Simulation summary

formula & space group & functional & volume [Å3/atom] & measured \\
\hline
FeScO3 & R3m, rhombohedral & HSE06 & 11.2 & - \\
Rb2Ge5S11 & P1, triclinic & r2SCAN+rVV10 & 24.5 & - \\
InOF (indium oxyfluoride) & Fddd, orthorhombic & r²SCAN & 12.6 & volume = 12.48 Å³/atom (diffraction) \\
Fr2NaSbCl6 & R-3m, rhombohedral & HSEsol & 31.9 & - \\
Cs2TaOF5 & I4mm, tetragonal & r2SCAN+rVV10 & 20.7 & - \\
RbK2O(NO2) & I4cm, tetragonal & r²SCAN & 20.4 & - \\
V3O7 (trivanadium heptoxide) & C2, monoclinic & r²SCAN & 29.3 & - \\
Li2AgLuCl6 & C2/m, monoclinic & r²SCAN & 22.8 & - \\